Simulation summary

* zincblende gallium monoarsenide [F4̄3m]: PBE volume 23.7 Å3/atom [experimental value: volume 22.59 Å³/atom (diffraction)]
* hexagonal WMoN₂ [P6₃/mmc], -0.8% biaxial strain in the (0001) plane: PBE volume 10.0 Å3/atom
* TiMoN2 [P-6m2], at 4 GPa: PET-OMAD-S (machine-learned potential) (remark: without LO-TO splitting) highest phonon wavenumber at q = 0 (without LO–TO splitting) 663 cm-1
* orthorhombic AlB₃N₄ [Imm2]: LDA calculated band gap E_g 2.31 eV
* rhombohedral MnCoS₂ [R3̄m]: PET-OMat-S (machine-learned potential) E_form -0.35 eV atom⁻¹
* tetragonal InGaP₂ [P4̄m2]: r²SCAN volume 23.0 Å3/atom
* tetragonal Pt₈Ga₂Te [P4/mmm]: SevenNet-0 (machine-learned potential) volume 16.7 Å3/atom
* ferruccite (NaBF4) [Cmcm], +1% biaxial strain in the (001) plane: HSE06@PBE calculated smallest direct gap 10.23 eV
* Cd2HgS2Se [P3m1]: LDA (remark: doubtful: the gap is so narrow that the bands may be crossed or inverted) calculated band gap E_g 0.06 eV
* tetragonal BaSnO₂ [P4mm], -2.25% biaxial strain in the (001) plane, other dimensions held: r²SCAN ΔE vs. the undeformed cell 12.61 meV atom⁻¹, average in-plane stress (σ_xx + σ_yy)/2 (tensile > 0) -4.867 GPa
* Pb2ZrNbO6 [I4mm]: MACE-MPA-0 (machine-learned potential) Voigt–Reuss–Hill shear modulus 27.89 GPa, Hill-averaged Young's modulus 76.85 GPa, elastic constant C11 172.0 GPa, elastic constant C12 96.49 GPa, elastic constant C13 80.63 GPa, elastic constant C33 114.7 GPa
* monoclinic LiAgNi₂O₄ [P2/m]: PET-OMat-S (machine-learned potential) volume 9.9 Å3/atom
* RbZn4As3 [P4/mmm], +0.75% biaxial strain in the (001) plane: PET-OMat-S (machine-learned potential) lowest zone-center optical phonon frequency (negative if imaginary) 40.00 cm-1
* molybdenum(IV) telluride, sheet, +1.5% biaxial strain in its plane: revPBE (remark: doubtful) density of states within about 0.2 eV of the Fermi energy 0.202 states/eV per atom
* HfTi2NbN4 [P2/m]: PET-MAD-S 1.6 (machine-learned potential) E_form -1.76 eV atom⁻¹
* anhydrite (CaSO4) [Cmcm], -1.5% biaxial strain in the (010) plane: HSE06@PBE calculated band gap E_g 8.23 eV
* Ca3HfZr2O9 [Cmmm]: SevenNet-l3i5 (machine-learned potential) (remark: without LO-TO splitting) highest phonon wavenumber at q = 0 (without LO–TO splitting) 817 cm-1
* Zr3Ta3Al2C4 [P3m1]: PBEsol E_form -0.73 eV atom⁻¹
* rhombohedral Hf₂Si₃C₅ [R3m]: r²SCAN CBM effective mass 0.78 m_0
* HfSSe [P3m1], +4.5% shear strain between [1-100] and [0001]: GW (G0W0@PBE) calculated band gap E_g 1.16 eV
* rhombohedral NiFe [R3̄m]: PBE volume 11.3 Å3/atom [experimental value: NiFe (P4/mmm): volume 11.49 Å³/atom (diffraction)]
* rhombohedral GeSb₂O₆ [R3]: PBEsol elastic constant C13 15.39 GPa, elastic constant C33 222.2 GPa, elastic constant C44 34.19 GPa, Poisson's ratio (Hill) 0.291, polycrystalline longitudinal sound velocity 4.517 km/s, transverse elastic wave velocity in the polycrystal 2.452 km/s
* rhombohedral CoAuIn₂Al₂ [R3̄m]: PW91 density of states within about 0.2 eV of the Fermi energy 0.517 states/eV per atom
* tetragonal TiWRu₂ [P4/mmm], +3% biaxial strain in the (001) plane: PET-OMAD-S (machine-learned potential) ΔE vs. the undeformed cell 22.91 meV atom⁻¹, average in-plane stress (σ_xx + σ_yy)/2 (tensile > 0) 7.832 GPa